First-principles data

## chalcopyrite ZnSiAs2 (space group I-42d), temperature: 300, grain: 20
Boltzmann equation in PBEsol results
average lattice thermal conductivity at 300 K from the Boltzmann transport equation (PBEsol): 19.17 W/(m K)
PBEsol Boltzmann-transport lattice thermal conductivity κl along the lowest-κ direction at 300 K: 17.44 W/(m K)
ratio of highest to lowest directional lattice thermal conductivity at 300 K from the Boltzmann transport equation with PBEsol: 1.15
phonon ⟨Γ/ω⟩ at 300 K (PBEsol, BTE): 0.50 %
interband tunnelling share of κ_lat at 300 K (Boltzmann equation, PBEsol functional): 1.00 %
directionally averaged κL at 300 K for 20 nm grains from the PBEsol phonon BTE: 3.52 W/(m K)
experiment: thermal conductivity 14 W/(m K) (300 K)

## orthorhombic FeCu2GeS4 (space group Pmn2_1)
r²SCAN results
bulk modulus B: 81 GPa